DFT results

PBEsol+DMFT predicts that RhNiAl2 (space group Fm-3m) has a calculated E_gap of 0.0 eV.
DFT-r2SCAN gives HgIn4P4Se (space group R3m) a formation energy from the elements of -0.4 eV atom⁻¹.
DFT-HSE06 gives BaIrGeO6 (space group P312) (-1% biaxial strain in the (0001) plane) a maximum local spin moment of 1.588 μB.
DFT (LDA) predicts that NbGeO4 (space group Cmmm) (remark: doubtful: it includes the strain energy of another functional's geometry) has a formation energy from the elements of -2.5 eV atom⁻¹.
HSE06+BSE predicts that Si3GeC4 (space group Amm2) (at 3 GPa) has a BSE refractive index at 589 nm of 2.717.
DFT-r2SCAN predicts that Y4SeTe5 (space group C2/m) (on the lattice of Y4STe5) has a Debye temperature from elastic constants of 207.0 K.
DFT-PBEsol predicts that Al3CoNi2 (space group P3m1) has a wavenumber of the lowest-lying optical phonon at the Brillouin zone centre (negative if imaginary) of 78.23 cm-1.
DFT-PBEsol gives Fe3Al2Ge (space group R-3m) (remark: not the ground state) a net spin moment of 0.7 μB/atom.
DFT-r2SCAN gives Fe2AlB2 (space group Cmmm) (+3.6% uniaxial strain along [100]) a cell volume per atom of 9 A^3/atom. Experimentally, unstrained Fe2AlB2 (Cmmm) has a volume of 9.28 Å³/atom (diffraction).
DFT-r2SCAN predicts that TiSi2O6 (space group C2) has a hole conductivity effective mass (directional harmonic mean) of 2.792 m_e.
EAM (force field) predicts that Al2CuTi2 (space group I4mm) ((001) plane strained biaxially by +2%, remaining dimensions unchanged) (remark: doubtful: it relaxed to a cell whose proportions differ from the given one's by over 8%) has an E_strained − E_unstrained of 6.404 meV per atom and a direction-averaged in-plane stress σip (positive for tension) of 2.925 GPa.
DFT-PBEsol gives Al4FeMn3 (space group P4/mmm) (uniaxially strained by -3% along [001]) a unit-cell parameter a of 2.866 Å, a cell length c of 11.82 Å, a calculated density of 5.619 g/cm³, an average nearest-neighbor distance ⟨dNN⟩ of 2.491 Å, a shortest center-to-vertex distance in the Fe coordination polyhedron of 2.434 Å and a first-shell Fe bond distance (max.) of 2.434 Å.
MACE-MPA-0 (machine-learned potential) gives NiCo5Ir4 (space group P-6m2) (remark: without LO-TO splitting) a highest phonon wavenumber at q = 0 (without LO–TO splitting) of 251 cm-1.
DFT (LDA) gives FePd7 (space group Fm-3m) a longitudinal acoustic velocity (polycrystalline average) of 5.199 km/s, a transverse sound velocity vt of the polycrystalline aggregate of 2.491 km/s and a Debye temperature from elastic constants of 346.9 K.
MACE-MPA-0+D3(BJ) (machine-learned potential) gives PdSrH6 (space group R-3m) a bulk modulus B0 of 46 GPa.
PET-OMat-S (machine-learned potential) gives Ni2HfAs2 (space group I4/mmm) a formation energy from the elements of -0.4 eV atom⁻¹.